DFT results

## PaBi (R-3m, No. 166)
r2SCAN results
energy of formation: -0.25 eV/atom

## LiSr2CuH6 (Fm-3m)
r2SCAN+rVV10 results
energy of formation: -0.50 eV/atom

## Mg3ZrHg5 (R3m, No. 160)
r2SCAN+rVV10 results
energy of formation: -0.18 eV/atom

## strontium plumbate (Cmcm, No. 63)
r2SCAN results
energy of formation: -1.91 eV/atom
experimental value: SrPbO3 (Pnma): formation enthalpy -949.4 kJ/mol (powder, 298.15 K, isoperibol solution calorimetry in 6M HCl)

## CaFe2O4-type BaHo2O4
r2SCAN results
energy of formation: -3.64 eV/atom

## SrPb2Sn (P3m1, No. 156)
r2SCAN results
energy of formation: -0.43 eV/atom

## Li3Sn2 (I4/mmm)
PBEsol results
energy of formation: -0.34 eV/atom

## Hf2ZrGeO8 (I-42m, No. 121)
r2SCAN results
energy of formation: -3.29 eV/atom